Computed values

| crystal | space group | case | functional | result | experimental value |
|---|---|---|---|---|---|
| filled beta-cristobalite-type CsTaN2 | - | - | PET-OMat-S (machine-learned potential) | K0 102 GPa | - |
| trigonal C1 Ti2 | No. 164 | - | DFT-PBEsol | lowest zone-center optical phonon frequency (negative if imaginary) 257.7 cm^-1 | - |
| rhombohedral H6 Mn1 Na3 | No. 148 | (11-20) biaxial strain, ε = -1.2% | TASK | magnetic moment 0.40 Bohr magnetons per atom | - |
| tetragonal Mn3 Sn1 | No. 99 | - | DFT-r2SCAN | density of states within about 0.4 eV of the Fermi energy 0.717 states/eV per atom; maximum site-projected spin moment 3.856 μ_B | Mn3 Sn1 (P63/mmc): ordered moment = 3 μB (for Mn, by neutron diffraction) |
| monoclinic S2 Se1 Te1 Zn4 | No. 12 | - | PET-OMat-S (machine-learned potential) | mean atomic volume 19.4 Å³/atom | - |
| tetragonal Ta6 Ti1 V1 | No. 123 | - | DFT-r2SCAN | ρ(300 K) 34.3 μΩ·cm | - |
| trigonal Mg1 O2 Zn1 | No. 156 | 2/2 SL | PBEsol+D3(BJ) | mean atomic volume 11.7 Å³/atom | - |
| YAuNiGe2 | I-4m2 | - | DFT-PBEsol | basal-plane ρλ 16.43 10⁻¹⁶ Ω m²; (ρλ)_c 9.408 10⁻¹⁶ Ω m²; ν_VRH 0.353; longitudinal sound velocity vl (polycrystalline) 4.315 km/s; transverse sound velocity vt of the polycrystalline aggregate 2.058 km/s; θD from the mean sound velocity 265.9 K | - |
| rhombohedral Ba3 Ni1 O4 | No. 167 | ε = +2.4% along [11-20], all other strain components zero | DFT-HSE06 | lowest zone-center optical phonon frequency (negative if imaginary) -1100 cm^-1 | - |
| In2PAs | R3m | +2% biaxial strain in the (0001) plane | r2SCAN+D3(BJ) | calculated Eg (direct) 0.288 eV | - |
| monoclinic Ga2 In2 Se3 Te1 | No. 8 | +2% equibiaxial strain in (100), other strain components zero | HSE06+D3(BJ) | calculated Eg (direct) 0.848 eV; strain-induced change in total energy 7.193 meV/atom; average in-plane stress (σxx + σyy)/2 (tensile > 0) 2.038 GPa | - |
| Ti2Se | P63/mmc | on the lattice of Zr2Se | HISS | calculated energy band gap 0.00 eV | - |